rhombohedral InBiS2 [R-3m] / r²SCAN+rVV10 / compression modulus: 42 GPa
tetragonal Ti8N5 [P-4m2] / r²SCAN+rVV10 / compression modulus: 224 GPa
cubic PtNi4La [F-43m] / r2SCAN / compression modulus: 140 GPa
tetragonal Nb2Ge [I4/mcm] / r2SCAN / compression modulus: 189 GPa
PdTe2 [P-3m1] / r²SCAN+rVV10 / compression modulus: 63 GPa; vs expt.: bulk modulus 59 GPa (trigonal layered CdI2-type, powder, 300 K, high-pressure XRD)
orthorhombic lead(II) oxide [Pmn21] / r²SCAN+rVV10 / compression modulus: 27 GPa; vs expt.: PbO (phase not stated): bulk modulus 23.1 GPa
monoclinic titanium(IV) nitrate [P21/c] / r²SCAN+rVV10 / compression modulus: 13 GPa
monoclinic GdSbBr6 [C2] / r²SCAN+rVV10 / compression modulus: 12 GPa